r2SCAN+U+rVV10 gives K2TlVCl6 in P-1 a ΔH_f of -1.73 eV atom⁻¹.
r2SCAN+rVV10 predicts that KTlGe2Cl6 in C2/c has a ΔH_f of -1.29 eV atom⁻¹.
r²SCAN predicts that Sc4CO in Imma has a ΔH_f of -1.38 eV atom⁻¹.
r²SCAN gives Ni4Ti3 in R-3 a ΔH_f of -0.40 eV atom⁻¹.
r²SCAN predicts that Pd7Nb in I4/mmm has a ΔH_f of -0.29 eV atom⁻¹.
r2SCAN+U+rVV10 gives CoPt(NH3)4(C2O4)2·4H2O in I222 a ΔH_f of -0.89 eV atom⁻¹.
r²SCAN gives ZrPdCu in I4mm a ΔH_f of -0.51 eV atom⁻¹.
r²SCAN predicts that YLa14Ca in P4/mmm has a ΔH_f of 0.03 eV atom⁻¹.
r²SCAN predicts that RuCsIO6 in P312 has a ΔH_f of -0.93 eV atom⁻¹.
r²SCAN predicts that TlCdO(PO4) in C2/c has a ΔH_f of -1.67 eV atom⁻¹.
r²SCAN gives Al7Mg12Sr2 in P-3 a ΔH_f of -0.02 eV atom⁻¹.
r2SCAN+rVV10 gives Bi2HgBa2 in Cmc2_1 a ΔH_f of -0.91 eV atom⁻¹.
r²SCAN gives PtF4 in P212121 a ΔH_f of -1.39 eV atom⁻¹. Experiment gives PtF4 (Fdd2) a formation enthalpy of -681.2 kJ/mol (at 298 K, by solution calorimetry).
r²SCAN gives In3Y6O2 in I4/mmm a ΔH_f of -1.49 eV atom⁻¹.
r2SCAN+rVV10 gives CuLaSrTe3 in P2_1/m a ΔH_f of -1.44 eV atom⁻¹.
r²SCAN predicts that Ga3Cs in I-4m2 has a ΔH_f of -0.23 eV atom⁻¹.